DFT results

crystal; symmetry; functional; remark; maximum zone-center phonon frequency (no LO-TO splitting) [1/cm]; experiment
BiCdO₂Cl; No. 11; HSE06; without LO-TO splitting; 575; -
KSc(CO₃)₂; No. 148; HSE06; without LO-TO splitting; 1467; -
LiSrVO₄; No. 9; r2SCAN+rVV10; without LO-TO splitting; 909; -
cubic K₂SiF₆; No. 225; HSE06; without LO-TO splitting; 737; highest zone-centre phonon 722 cm⁻¹ (cubic, powder, infrared and INS)